Simulation summary

1. hexagonal titanium monosulfide (space group P-6m2, #187): r²SCAN V/N 15 A^3/atom; vs measured: TiS (R-3m): volume 14.86 Å³/atom (diffraction)
2. tetragonal Al3NiPtCo (space group P4mm, #99): LDA DOS within ~0.2 eV of E_F 0.498 states/eV per atom